| Formula | Symmetry | Theory | Volume [Å³/atom] | measured |
|---|---|---|---|---|
| BaFe4O5 | Immm | r2SCAN+U | 12 | - |
| O6 Os2 Ra1 | #83 | r2SCAN meta-GGA | 13 | - |
| Cs2TaNbO6 | C2/m | r2SCAN meta-GGA | 18 | - |
| layered LiRhO2 | R-3m | r2SCAN meta-GGA | 9 | - |
| As1 K1 Mn4 Se3 | #12 | r2SCAN+rVV10 | 23 | - |
| F8 Fe1 V1 | #4 | r2SCAN+U | 14 | - |
| Fe2RhPt | I4/mmm | r2SCAN meta-GGA | 14 | - |
| Li3BN2 | I-42d | r2SCAN meta-GGA | 7 | Li3BN2 (P42/mnm): volume 9.45 Å³/atom (diffraction) |
| Ba1 Ge1 N2 | #122 | r2SCAN+rVV10 | 16 | - |
| Br6 K1 Mn1 W1 | #8 | r2SCAN+U+rVV10 | 32 | - |
| Ga1 Li1 O6 Si2 | #5 | r2SCAN meta-GGA | 17 | Ga1 Li1 O6 Si2 (P21/c): volume 10.06 Å³/atom (225 K, diffraction) |
| CuAlP2Se6 | P31c | r2SCAN+rVV10 | 23 | - |
| IrPtAl2 | Fm-3m | r2SCAN meta-GGA | 14 | - |
| Ga6 Lu4 Pt7 | #229 | r2SCAN meta-GGA | 17 | - |
| Li2ZnSiS4 | I-4 | r2SCANh | 19 | - |
| EuAs2O4 | C2/m | r2SCAN meta-GGA | 19 | - |
| Cs1 In1 Sb2 | #12 | r2SCAN+rVV10 | 39 | - |
| Ni2 O3 | #12 | r2SCAN+U | 10 | - |
| La2 Mn1 Nb1 O6 | #14 | r2SCAN meta-GGA | 13 | - |
| Sb5 Ti1 U3 | #193 | r2SCAN meta-GGA | 26 | - |
| Rh1 S6 Sn2 Tl1 | #162 | r2SCAN+rVV10 | 27 | - |
| Mg6WMoO12 | R-3 | r2SCAN meta-GGA | 11 | - |
| YHf3N4 | P63/mmc | r2SCAN meta-GGA | 12 | - |
| B1 Cs4 I3 Se2 | #12 | r2SCAN meta-GGA | 44 | - |